Calculated properties

As measured, SnSe (Fm-3m) has a volume of 27.27 Å³/atom (diffraction). We ran rev-vdW-DF2 on SnSe [P21/m] and found that its volume per atom is 26.7 Å^3/atom.
When the calcium carbide Ca2C3 [Pnnm] is calculated with Hartree-Fock, the volume per atom is 18.6 Å^3/atom.
In experiments on Ag2HgSI2 (Cmc21), the volume is 30.60 Å³/atom (diffraction). When Ag2HgSI2 [Cmc21] is calculated with HSE06 hybrid DFT, the volume per atom is 32.5 Å^3/atom.
We ran MACE-MPA-0 (machine-learned potential) on Zr2V2Cu3AgGa8 [Fmm2] and found that its volume per atom is 16.1 Å^3/atom.